Simulation summary

formula, space group, system, method, result, observed
WCo₃, "I4/mmm, tetragonal", -, DFT-PBEsol, electronic density of states near the Fermi level (within about 0.4 eV) 1.069 states/eV per atom; spin polarization P close to the Fermi level -18.18 %; maximum zone-centre phonon frequency ω_max of the modelled cell 279.7 1/cm; maximum site-projected spin moment 0.935 μB, -
Fe₂NiZnN, "P4/mmm, tetragonal", -, optB86b-vdW, electronic density of states near the Fermi level (within about 0.4 eV) 0.828 states/eV per atom; spin polarization P close to the Fermi level -30.43 %; maximum site-projected spin moment 2.000 μB, -
TiV₂SnS₈, "P2/m, monoclinic", -, r2SCAN+D3(BJ), electronic density of states near the Fermi level (within about 0.4 eV) 0.384 states/eV per atom; spin polarization P close to the Fermi level 77.63 %; maximum site-projected spin moment 1.212 μB, -
Hf₅VPd₄, "Cmmm, orthorhombic", -, DFT-r2SCAN, electronic density of states near the Fermi level (within about 0.4 eV) 0.606 states/eV per atom; spin polarization P close to the Fermi level -14.16 %; maximum zone-centre phonon frequency ω_max of the modelled cell 206.4 1/cm; maximum site-projected spin moment 2.522 μB, -
Lu₃S₄, "C2/m, monoclinic", -, DFT-PBEsol, electronic density of states near the Fermi level (within about 0.4 eV) 0.223 states/eV per atom; Hill shear modulus 45.74 GPa; aggregate Young's modulus Y (VRH) 111.1 GPa; maximum zone-centre phonon frequency ω_max of the modelled cell 342.0 1/cm; Poisson's ratio (Voigt–Reuss–Hill average) 0.214; polycrystalline longitudinal elastic wave velocity vl 4.186 km s⁻¹, -
AlGa₃N₃As, "Cm, monoclinic", -, DFT-PBEsol, electronic density of states near the Fermi level (within about 0.4 eV) 0.071 states/eV per atom; maximum zone-centre phonon frequency ω_max of the modelled cell 604.9 1/cm; energy relative to the composition-weighted average of Ga₄N₃As and Al₄N₃As in their Cm forms -5.687 meV/atom, -
Pd₃Pt₅B₄, "Cm, monoclinic", -, WC, electronic density of states near the Fermi level (within about 0.4 eV) 0.273 states/eV per atom, -
CaMn₂Ge₂, "Fmmm, orthorhombic", -, DFT-HSE06, electronic density of states near the Fermi level (within about 0.4 eV) 0.310 states/eV per atom; spin polarization P close to the Fermi level -27.92 %; maximum site-projected spin moment 4.293 μB, "CaMn2Ge2 (I4/mmm): ordered moment 2.7 μB (for Mn, 2 K, neutron diffraction)"
In₃CrNi₂O₆, "C2/m, monoclinic", -, DFT-PBEsol, electronic density of states near the Fermi level (within about 0.4 eV) 0.429 states/eV per atom; spin polarization P close to the Fermi level 71.83 %; Hill shear modulus 55.23 GPa; aggregate Young's modulus Y (VRH) 147.5 GPa; maximum zone-centre phonon frequency ω_max of the modelled cell 543.5 1/cm; maximum site-projected spin moment 2.121 μB, -
Ba₂MgAgAu₄Zn₄, "C2/m, monoclinic", -, vdW-DF2, electronic density of states near the Fermi level (within about 0.4 eV) 0.424 states/eV per atom, -
ZrTiSi, P4/nmm, -, DFT-HSE06, electronic density of states near the Fermi level (within about 0.4 eV) 0.610 states/eV per atom, -
CaRh₂Sn₂, "Fmmm, orthorhombic", -, DFT-r2SCAN, electronic density of states near the Fermi level (within about 0.4 eV) 0.413 states/eV per atom; maximum zone-centre phonon frequency ω_max of the modelled cell 233.9 1/cm, -
Co₃Al, "I4/mmm, tetragonal", -, DFT-r2SCAN, electronic density of states near the Fermi level (within about 0.4 eV) 0.766 states/eV per atom; spin polarization P close to the Fermi level -61.31 %; maximum site-projected spin moment 2.094 μB, -
Be₂V, "P6₃/mmc, hexagonal", at the lattice parameters of Be₂Mo, DFT-r2SCAN, electronic density of states near the Fermi level (within about 0.4 eV) 0.797 states/eV per atom, -
VSn, I4/mmm, -, DFT-PBEsol, electronic density of states near the Fermi level (within about 0.4 eV) 0.722 states/eV per atom, -
aluminum (Al), "R3̄m, rhombohedral", -, DFT-PBEsol, electronic density of states near the Fermi level (within about 0.4 eV) 0.393 states/eV per atom; maximum zone-centre phonon frequency ω_max of the modelled cell 279.9 1/cm, -
Hf₂TiPt₉, "P3̄m1, trigonal", biaxially strained by -2.25% in the (0001) plane, HISS, electronic density of states near the Fermi level (within about 0.4 eV) 0.236 states/eV per atom; elastic strain energy 27.46 meV/atom; mean in-plane normal stress in the tension-positive convention -13.49 GPa, -
NbV₂In, "P4/mmm, tetragonal", -, HISS, electronic density of states near the Fermi level (within about 0.4 eV) 0.563 states/eV per atom; maximum zone-centre phonon frequency ω_max of the modelled cell 300.7 1/cm; energy relative to the composition-weighted average of Nb₃In and V₃In in their P4/mmm forms 101.1 meV/atom, -
Ti₄Nb₇Mo, "I4/mmm, tetragonal", -, DFT-PBEsol, electronic density of states near the Fermi level (within about 0.4 eV) 1.529 states/eV per atom, -
Ta₂WMoSe₈, "P3m1, trigonal", -, DFT-HSE06, electronic density of states near the Fermi level (within about 0.4 eV) 0.287 states/eV per atom, -
SnPbSi₂, "R3m, rhombohedral", -, DFT (LDA), electronic density of states near the Fermi level (within about 0.4 eV) 0.220 states/eV per atom, -
Nb4Rh4Sn3Sb, P-43m, +1% biaxial strain in the (111) plane, DFT-HSE06, electronic density of states near the Fermi level (within about 0.4 eV) 0.729 states/eV per atom; elastic strain energy 3.317 meV/atom; mean in-plane normal stress in the tension-positive convention 2.696 GPa, -
Ca₈Zn₃Ag, "P422, tetragonal", -, AM05, electronic density of states near the Fermi level (within about 0.4 eV) 0.882 states/eV per atom, -
HfMoSi₄C₆, "Pmm2, orthorhombic", -, DFT-r2SCAN, electronic density of states near the Fermi level (within about 0.4 eV) 0.176 states/eV per atom, -
Ba2Bi3, C2/m, -, DFT-HSE06, electronic density of states near the Fermi level (within about 0.4 eV) 0.345 states/eV per atom, -
HfTeSe, "C2/m, monoclinic", -, DFT-PBEsol, electronic density of states near the Fermi level (within about 0.4 eV) 0.186 states/eV per atom, -
Ca10MgCd, I4/mmm, -, v2-sregTM, electronic density of states near the Fermi level (within about 0.4 eV) 1.008 states/eV per atom, -
TaNiB₄, "Cmmm, orthorhombic", -, HISS, electronic density of states near the Fermi level (within about 0.4 eV) 0.219 states/eV per atom, -
Sc₂Zr₂Si₃GeAs₄, "Fmm2, orthorhombic", -, DFT-PBEsol, electronic density of states near the Fermi level (within about 0.4 eV) 0.517 states/eV per atom; Hill shear modulus 48.64 GPa; aggregate Young's modulus Y (VRH) 127.0 GPa; maximum zone-centre phonon frequency ω_max of the modelled cell 315.5 1/cm; Poisson's ratio (Voigt–Reuss–Hill average) 0.305; polycrystalline longitudinal elastic wave velocity vl 5.547 km s⁻¹, -
HfTiNi₂Si₈, "P2/m, monoclinic", -, DFT (LDA), electronic density of states near the Fermi level (within about 0.4 eV) 0.353 states/eV per atom; energy relative to the composition-weighted average of TiNiSi₄ and HfNiSi₄ in their R3̄m forms 4.908 meV/atom, -
Ta4Nb2Mo3W3, I4/mmm, -, LDA (VWN), electronic density of states near the Fermi level (within about 0.4 eV) 0.736 states/eV per atom, -
Zr6CN5, P-3m1, on the lattice of Ti6CN5, r2SCAN+SOC, electronic density of states near the Fermi level (within about 0.4 eV) 0.236 states/eV per atom, -